Calculated properties

## InGaAsSb (11-20) [R3m], 8.8 Å thin film
LDA results
conduction band minimum below the vacuum level: 4.12 eV

## WMoS3Se [Cm], sheet, 2 layers
PBE+D3(BJ) results
remark: doubtful
conduction band minimum below the vacuum level: 4.56 eV

## LaYO3 (010) [P21/m], 3.8 Å thin film
PBE0@PBE results
conduction band minimum below the vacuum level: 0.90 eV

## KCdSb (100) [P4/nmm], 4.8 Å thin film
PBEsol results
conduction band minimum below the vacuum level: 2.40 eV

## BiSb3S3Te3, neutral vacancy on the S sublattice (next to 2 Bi and 1 Sb) in a sheet, 20-atom simulation cell
HSE06@PBE results
remark: doubtful
conduction band minimum below the vacuum level: 4.17 eV

## monoclinic InSe [C2/m], 2D slab, 4-layer stack
PBE+D3(BJ) results
conduction band minimum below the vacuum level: 4.15 eV
experiment: InSe (layered, R3m): electron affinity 4.45 eV (few layers)

## ZnTiMoO6 (010) [Cm], 5.5 Å thin film
LDA results
conduction band minimum below the vacuum level: 5.33 eV

## alpha-PbO2 [Pbcn], (100) surface, 5.1 Å film
HSE06 results
conduction band minimum below the vacuum level: 6.83 eV

## zinc-blende AlAs [F-43m], (110) surface, 6.0 Å film
MS2 results
conduction band minimum below the vacuum level: 5.09 eV
experiment: AlAs (F-43m): electron affinity 3.5 eV (300 K)

## SnPtS2Se2 [Pm], 2D slab, 2-layer stack
HSE06@PBE results
remark: doubtful
conduction band minimum below the vacuum level: 4.28 eV

## MgCd2Te3 [P3m1], (11-20) surface, 4.7 Å film
r²SCAN+D4 results
conduction band minimum below the vacuum level: 3.22 eV

## GeSiO4 (010) [Pc], 10.2 Å thin film
PBE0@PBE results
conduction band minimum below the vacuum level: 3.50 eV